Computed values

| formula | symmetry | system | expt. | theory | remark | volume [Å³ per atom] |
|---|---|---|---|---|---|---|
| HfSiO4 | P-6m2 | - | HfSiO4 (I41/amd): volume 10.73 Å³/atom (diffraction) | PET-OMAD-S (machine-learned potential) | - | 22.9 |
| tetragonal GaGeMn | P4/nmm | ε_biax = -1% in the (100) plane | - | PET-OMat-S (machine-learned potential) | - | 15.0 |
| rhombohedral C4NbZr3 | R-3m | - | - | r²SCAN | - | 12.6 |
| tetragonal ordered Mo0.5W0.5N | P4/mmm | - | - | PET-OMat-S (machine-learned potential) | - | 10.3 |
| GeC3 | P-6m2 | - | - | PBE+D3(BJ) | doubtful | 13.3 |
| BP | P63/mmc | -0.5% uniaxial strain along [1-100] | unstrained BP (F-43m): volume 11.77 Å³/atom (diffraction) | rev-vdW-DF2 | - | 15.8 |
| AlCu | R-3m | - | AlCu (C2/m): volume 14.03 Å³/atom (diffraction) | GGA-PBEsol | - | 13.3 |
| monoclinic H12O4P6Pd | C2/m | - | - | r2SCAN+rVV10 | - | 12.9 |